First-principles data

PbSiSb2 (R3m), at 2 GPa / rVV10 / lattice constant a: 3.772 Å / lattice constant c: 29.51 Å / density: 6.559 g/cm³ / mean distance to the nearest neighbour: 2.720 Å / mean distance from the Sb site to its first shell of neighbours: 2.567 Å
titanium mononitride / SevenNet-0 (machine-learned potential) / shear modulus (Hill average): 144.3 GPa / Young's modulus (Hill average): 372.5 GPa / elastic constant C11: 645.1 GPa / elastic constant C12: 122.0 GPa / elastic constant C44: 94.76 GPa / Poisson's ratio (Hill average): 0.290; vs experiment: shear modulus 192 GPa (cubic), Young's modulus 450 GPa (298 K), C11 625 GPa (cubic), C12 171 GPa (cubic), C44 163 GPa (cubic), Poisson's ratio 0.25
GaAlSb2 (Cm), -1.5% uniaxial strain along [010] / HSE06@PBE / calculated band gap: 1.21 eV
TaMoS4 (P-6m2), +3% biaxial strain in the (0001) plane / PBE+D3(BJ) / density of states within about 0.2 eV of the Fermi level: 0.409 states/eV per atom / energy relative to the unstrained cell: 25.44 meV/atom / mean in-plane stress, positive in tension: 7.371 GPa
NaLiFe2F7 (Imma) / PBE+U / energy of formation: -2.80 eV/atom
HfSi3O8 (Cmmm) / PBEsol (remark: doubtful) / calculated band gap: 3.22 eV
TiRu (P4/nmm) / PBEsol / lowest optical phonon at the zone centre (negative if imaginary): 95.46 cm⁻¹
SnGe2SiO8 (C2/m), -0.5% biaxial strain in the (001) plane / MS2 / hole mass (harmonic mean over directions): 1.400 m_e
SnGe3Si2N8 (Pm), +3.6% biaxial strain in the (001) plane / SevenNet-l3i5 (machine-learned potential) / volume: 13.2 Å³/atom
Ni6GeSi (P4/mmm), +2% uniaxial strain along [001] / PBE (remark: doubtful) / density of states within about 0.2 eV of the Fermi level: 0.490 states/eV per atom
KLaTi2O6 (Pmm2) / r2SCAN / volume: 11.9 Å³/atom
Pb2Bi2Se5 (P-3m1) / LDA / volume: 27.2 Å³/atom
In2AlPAs2 (Cm), at 2 GPa / GW (G0W0@PBEsol) / calculated band gap: 1.21 eV
zinc silicon nitride (P3m1) / LDA / calculated band gap: 1.04 eV
AlGaBi2 (P4/mmm) / PBEsol (remark: doubtful) / mean Fermi velocity: 8.803 10⁵ m/s
Sn5S2SeTe2 (I4mm), on the lattice of Pb5S2SeTe2 / PBE / mean distance to the nearest neighbour: 2.847 Å / mean distance from the Sn site to its first shell of neighbours: 3.130 Å
Mg4ScNbO8 (I-4) / SevenNet-l3i5 (machine-learned potential) / elastic constant C44: 39.90 GPa / Poisson's ratio (Hill average): 0.344 / longitudinal speed of sound in a polycrystal: 6.282 km/s / transverse speed of sound in a polycrystal: 3.060 km/s / elastic Debye temperature: 425.8 K
B3PAs2 (Imm2), +1.6% biaxial strain in the (100) plane / GW (G0W0@PBE) / calculated band gap: 1.70 eV
Cu6SbAsSe8 (Amm2) / LDA / density of states within about 0.4 eV of the Fermi level: 0.388 states/eV per atom
ordered InAs0.5P0.5 (P3m1), +1% biaxial strain in the (0001) plane / r2SCAN / strain normal to the (0001) plane: -0.512 %
ZrSnS2Se2 (P3m1) / r²SCAN+D3(BJ) / density: 4.911 g/cm³ / mean distance to the nearest neighbour: 2.615 Å / lattice constant a: 3.735 Å / lattice constant c: 12.09 Å / mean distance from the Zr site to its 6 nearest neighbours: 2.628 Å
InGaS2, sheet / PBEsol / mean in-plane Young's modulus of the sheet: 66.86 N/m
TaNbRu5Rh (Pmm2) / PET-OMat-S (machine-learned potential) / lowest optical phonon at the zone centre (negative if imaginary): 104.2 cm⁻¹
InAlC (F-43m) / PBE+D3 / density of states at the Fermi level: 0.292 states/eV per atom
ZrTaSi2 (P21/m), -1.6% uniaxial strain along [001] / PBEsol / density of states within about 0.2 eV of the Fermi level: 0.456 states/eV per atom / energy relative to the unstrained cell: 2.537 meV/atom / uniaxial stress, positive in tension: -3.201 GPa
In2AsSb (P-4m2), on the lattice of In2PSb / r2SCAN / mean distance to the nearest neighbour: 2.668 Å / mean distance from the As site to its 4 nearest neighbours: 2.637 Å
Mg7V (Fm-3m) / MACE-MPA-0 (machine-learned potential) (remark: not the ground state) / longitudinal speed of sound in a polycrystal: 5.649 km/s / transverse speed of sound in a polycrystal: 3.062 km/s / elastic Debye temperature: 364.8 K
maldonite (Au2Bi) / PBEsol / lattice constant a: 7.942 Å / density: 15.99 g/cm³ / mean distance to the nearest neighbour: 2.970 Å; vs experiment: a = 7.958 Å, density 15.891 g/cm³ (maldonite, X-ray density)
Zr3VC4 (Pm-3m) / SevenNet-0 (machine-learned potential) / shear modulus (Hill average): 143.7 GPa / Young's modulus (Hill average): 360.9 GPa / elastic constant C11: 515.5 GPa / elastic constant C12: 111.5 GPa / elastic constant C44: 114.1 GPa / Poisson's ratio (Hill average): 0.256
BaPd2Sb2 (P4/mmm), +2% biaxial strain in the (001) plane / PBEsol / lattice constant a: 4.588 Å / lattice constant c: 6.002 Å / density: 7.804 g/cm³ / mean distance to the nearest neighbour: 2.898 Å / shortest distance from Sb to its first shell of neighbours: 2.725 Å / longest distance from Sb to its first shell of neighbours: 3.059 Å
HgS (F-43m), on the lattice of HgSe / PBEsol / bulk modulus: 29 GPa; vs experiment: unstrained HgS (cinnabar, P3121): bulk modulus 19.4 GPa (diamond-anvil powder XRD)
W3Hf5Si6Ge2 (Pmm2) / PBEsol / density: 11.01 g/cm³ / mean distance to the nearest neighbour: 2.638 Å / lattice constant a: 3.213 Å / lattice constant b: 8.109 Å / lattice constant c: 10.18 Å / mean distance from the Hf site to its 12 nearest neighbours: 2.913 Å